Computed values

Compound  Symmetry  Method  Result  lab value
C2Hf2N3Ti3  I4/mmm, #139  PBE  a 3.153 Å; lattice parameter c 21.88 Å  -
gamma-CuTi-type AgZr  -  r²SCAN  a 3.479 Å; lattice parameter c 6.612 Å; mass density 8.263 g cm⁻³; mean nearest-neighbour (NN) spacing 2.907 Å; shortest interatomic distance d_min 2.875 Å  a = 3.468, c = 6.603 Å (diffraction)